Computed values

[DFT (PBEsol)] trigonal scandium indium aluminum oxide (ScInAl2O6) (space group P-3m1): hole effective mass (harmonic mean over directions) = 1.553 m_e
[r2SCAN meta-GGA] cubic double perovskite BiBa2SbO6, +2.4% biaxial strain parallel to (001): hole effective mass (harmonic mean over directions) = 0.613 m_e, energy relative to the unstrained structure = 14.85 meV atom⁻¹, mean in-plane normal stress in the tension-positive convention = 6.237 GPa
[DFT (PBE)] BaPbTi2O6 (space group Pmm2) (remark: doubtful): hole effective mass (harmonic mean over directions) = 1.447 m_e
[PBE+D2] rhombohedral ordered Al1.5Ga0.5O3 (space group R3): hole effective mass (harmonic mean over directions) = 1.797 m_e
[r2SCAN meta-GGA] hexagonal LaH3O3 (space group P63/m): hole effective mass (harmonic mean over directions) = 1.106 m_e
[r2SCAN meta-GGA] cubic Ni2GeO4 (space group Fd-3m), +0.75% biaxial strain parallel to (001): hole effective mass (harmonic mean over directions) = 1.516 m_e, largest local magnetic moment (spin contribution) = 1.660 μ_B, energy relative to the unstrained structure = 0.931 meV atom⁻¹, mean in-plane normal stress in the tension-positive convention = 2.318 GPa; vs observed: unstrained Ni2GeO4 (spinel, Fd-3m): ordered moment 2.2 μB (for Ni, neutron diffraction)
[DFT-LDA] rhombohedral ordered AlTe0.5Se0.5 (space group R3m): hole effective mass (harmonic mean over directions) = 0.381 m_e, Hill shear modulus = 17.87 GPa, Hill-averaged Young's modulus = 44.73 GPa, elastic tensor component C11 = 84.58 GPa, elastic tensor component C12 = 22.79 GPa
[DFT-LDA] trigonal yttrium indium nitride (YIn2N3) (space group P-3m1) (remark: doubtful): hole effective mass (harmonic mean over directions) = 0.639 m_e
[DFT (PBEsol)] In4GaAl2P7 (space group R3m), -3% uniaxial strain along [0001], other dimensions held: hole effective mass (harmonic mean over directions) = 0.233 m_e, energy relative to the unstrained structure = 9.656 meV atom⁻¹, tension-positive uniaxial stress = -4.453 GPa
[DFT-LDA] Mg6S5Se (space group P3m1), -1% biaxial strain in the (10-10) plane: hole effective mass (harmonic mean over directions) = 0.649 m_e
[r²SCAN+D3(BJ)] rhombohedral ordered Ge0.75Si0.25O2 (space group R-3), -1.2% biaxial strain parallel to (0001): hole effective mass (harmonic mean over directions) = 1.219 m_e
[r2SCAN meta-GGA] tetragonal strontium lead titanium oxide (SrPbTi2O6) (space group P4/mmm), biaxially strained by +1.5% in the (001) plane, cell otherwise fixed (remark: doubtful): hole effective mass (harmonic mean over directions) = 1.648 m_e
[DFT-LDA] zinc-blende CdS (space group F-43m), P = 2 GPa: hole effective mass (harmonic mean over directions) = 0.281 m_e; vs observed: CdS (phase not stated) at ambient pressure: hole mass 0.81 m_e (1.7 K, cyclotron resonance)
[r2SCAN meta-GGA] CrO (space group P42/mmc), -0.8% biaxial strain in the (001) plane (remark: doubtful): hole effective mass (harmonic mean over directions) = 3.675 m_e
[r2SCAN meta-GGA] SnPbHf2O6 (space group Amm2), -1% biaxial strain in the (010) plane: hole effective mass (harmonic mean over directions) = 0.574 m_e, energy relative to the unstrained structure = 2.445 meV atom⁻¹, mean in-plane normal stress in the tension-positive convention = -2.569 GPa
[DFT (PBEsol)] monoclinic yttrium oxide (Y2O3) (space group P21/m): hole effective mass (harmonic mean over directions) = 1.167 m_e
[DFT-LDA] 3R-MoS2 (space group R3m), +2.4% uniaxial deformation along [11-20], cell otherwise fixed: hole effective mass (harmonic mean over directions) = 0.604 m_e, energy relative to the unstrained structure = 7.282 meV atom⁻¹, tension-positive uniaxial stress = 5.589 GPa; vs observed: unstrained MoS2 (2H, P63/mmc): hole mass 0.8 m_e (in the basal plane, 20 K, ARPES)
[PW91] pyrochlore AgTaO3 (space group Fd-3m): hole effective mass (harmonic mean over directions) = 1.096 m_e
[r2SCAN meta-GGA] maricite MnNaPO4 (space group Pnma), -0.5% biaxial strain parallel to (100) (remark: not the ground state; doubtful): hole effective mass (harmonic mean over directions) = 5.399 m_e
[r2SCAN meta-GGA] rhombohedral thallium bismuth selenide (TlBiSe2) (space group R-3m): hole effective mass (harmonic mean over directions) = 0.170 m_e, melting point = 988.9 K; vs observed: melting point 993 K
[DFT (PBEsol)] trigonal magnesium zinc oxide (MgZn5O6) (space group P3m1) (remark: doubtful: the differences between the cells may be largely numerical noise or rounding): hole effective mass (harmonic mean over directions) = 0.578 m_e
[mBJ] tetragonal zinc tin oxide (ZnSnO2) (space group P4/nmm): hole effective mass (harmonic mean over directions) = 0.964 m_e
[DFT-LDA] TiZr2O6 (space group Immm) (remark: doubtful): hole effective mass (harmonic mean over directions) = 0.670 m_e
[DFT (PBEsol)] monoclinic palladium arsenide (PdAs2) (space group C2/c): hole effective mass (harmonic mean over directions) = 0.377 m_e